{"formula": "BaAgTeF", "sg": "P4/nmm", "xc": "r²SCAN+rVV10", "shear modulus [GPa]": 19, "Young's modulus [GPa]": 49}
{"formula": "Pt5Ti3", "sg": "Ibam, orthorhombic", "xc": "PBE", "volume [Å³ per atom]": 15.7, "measured": "volume = 15.21 Å³/atom (diffraction)"}
{"formula": "Cs2ZnSi2P4", "sg": "C222", "xc": "HSE06", "computed least direct gap [eV]": 0.87}
{"formula": "Mn3O4Zn", "sg": "P21, monoclinic", "xc": "r2SCAN", "formation energy [eV per atom]": -1.82}
{"formula": "NiScSi", "sg": "Pnma, orthorhombic", "xc": "r2SCAN", "bulk modulus [GPa]": 142}
{"formula": "O3PtZn", "sg": "R-3, rhombohedral", "xc": "r²SCAN+rVV10", "volume [Å³ per atom]": 10.7}
{"formula": "O3-CoNaO2", "xc": "PBE", "formation energy [eV per atom]": -1.30}
{"formula": "CuMn2Cr2O8", "sg": "C2/m", "xc": "r2SCAN", "formation energy [eV per atom]": -1.88}
{"formula": "B5Ca2Pt9", "sg": "P3m1, trigonal", "xc": "r2SCAN", "formation energy [eV per atom]": -0.56}
{"formula": "GeS2", "sg": "P42/nmc", "xc": "DD-r²SCANH with spin-orbit coupling", "excess of the least direct gap over the band gap by DD-r2SCANH [eV]": 0.22}
{"formula": "NdNi2Si2", "sg": "I4/mmm, tetragonal", "xc": "r2SCAN", "shear modulus [GPa]": 75.2, "Young's modulus [GPa]": 191}
{"formula": "LiV3O6", "sg": "Pnnm", "xc": "HSE06", "band gap by HSE06 [eV]": 0.35}